Simulation summary

crystal	symmetry	system	theory	remark	result	observed
orthorhombic MnCo₂Ir₆	Cmcm	-	DFT (r2SCAN)	-	largest atom-resolved magnetic moment 3.39 μB; magnetic polarization J 0.06 T; Fermi-level spin polarization magnitude 13 %; ferromagnetic stabilization energy relative to the lowest competing magnetic order -35 meV per magnetic atom	-
ZnAl	P63/mmc	-	DFT (r2SCAN)	-	theoretical electronic band gap 0.00 eV	-
rhombohedral Ra₅N₃(0001) slab	R-3m	-	DFT (r2SCAN)	on the second side of (0001), C next to Ra, H to N	r2SCAN final-state (FS) energy of CH₄ split into neighbouring adsorbates -0.37 eV	-
monoclinic NaSbTe₂	C2/c	-	hybrid DFT (HSE06)	-	theoretical minimum direct energy gap 0.65 eV; theoretical band gap in the presence of spin-orbit coupling 0.51 eV	NaSbTe2 (alloy, Fm-3m): band gap = 0.47 eV
tetragonal BaC₂	I4/mmm	-	DFT (r2SCAN)	-	ρ_calc 3.86 g/cm³; ΔE vs. competing phases 51 meV per atom; cohesive energy 5.84 eV atom⁻¹	density = 3.895 g/cm³ (tetragonal, X-ray)
Y3Bi13O24	R3	(01-12) surface	DFT (r2SCAN)	-	surface energy σ 0.56 J/m^2	-
orthorhombic La₂W₂O₉	Pbcn	-	DFT (r2SCAN)	-	shear modulus 44 GPa; Young's modulus 110 GPa	-
monoclinic HgInGaSe₂S₂(110) slab	C2	-	DFT (r2SCAN)	-	surface energy σ 0.39 J/m^2	-
tetragonal ThMgSbN	P4/nmm	-	DD-r2SCANH with spin-orbit coupling	-	theoretical electronic band gap 1.16 eV	-
monoclinic CoNi₃Pt₂	C2/m	-	DFT (r2SCAN)	-	largest atom-resolved magnetic moment 2.07 μB; magnetic polarization J 0.78 T; Fermi-level spin polarization magnitude 64 %; ferromagnetic stabilization energy relative to the lowest competing magnetic order 31 meV per magnetic atom	-
tetragonal Y₃Ni₈Ge₈	I4/mmm	compare: mixture	RPBE	-	bandgap computed using the RPBE functional 0.00 eV	-
spinel MgIn₂Se₄	-	-	hybrid DFT (HSE06)	-	theoretical minimum direct energy gap 1.84 eV	-
trigonal Hf₉N₄S₈	P-3m1	-	OFR2	-	ρ_calc 9.23 g/cm³; electronic density of states at the Fermi level N(E_F) 0.18 per eV per atom	-
rhombohedral PrGaO₃	R-3c	-	hybrid DFT (HSE06)	-	ΔE_f -2.73 eV atom⁻¹	-
Rb2Hf5TaN9	Cm	-	DFT (r2SCAN)	-	ρ_calc 8.84 g/cm³; ΔE vs. competing phases 6 meV per atom	-
rhombohedral Hg₃Bi₂Sb₂	R-3m	-	r2SCAN+D4	-	sliding barrier ΔE_slide 8.26 meV/Å²; sliding barrier ΔE_slide (larger value if there are two inequivalent gaps) 8.26 meV/Å²	-
monoclinic WTe₃O₁₂	P2₁	no spin	r2SCAN+rVV10	-	ρ_calc 6.39 g/cm³; cohesive energy 4.41 eV atom⁻¹	-
tetragonal Ba₄CaGa₂Sb	I4/mcm	-	DFT (r2SCAN)	-	theoretical electronic band gap 0.00 eV	-
triclinic Ca₂MgFe(CO₃)₄	P-1	-	r2SCAN+U	-	volume per atom 10.8 Å³ per atom	-
orthorhombic KCuZrTeSe₂	Pnma	-	DFT (r2SCAN)	-	shear modulus 19 GPa; Young's modulus 48 GPa	-
monoclinic LiYMgB₂N₄	P2/m	-	DFT (r2SCAN)	-	ε_elec from r2SCAN 3.83	-
orthorhombic Zr₈AgAl₂Pb₄N₄	Pmm2	-	DFT (r2SCAN)	-	ρ_calc 8.02 g/cm³; cohesive energy 5.45 eV atom⁻¹; electronic density of states at the Fermi level N(E_F) 0.298 per eV per atom	-
monoclinic Y₆C₅	C2/m	no spin	r2SCAN+rVV10	-	ΔE_f -0.40 eV atom⁻¹	-
monoclinic Bi₂O₅	C2/c	-	DFT (r2SCAN)	-	volume per atom 13.5 Å³ per atom	-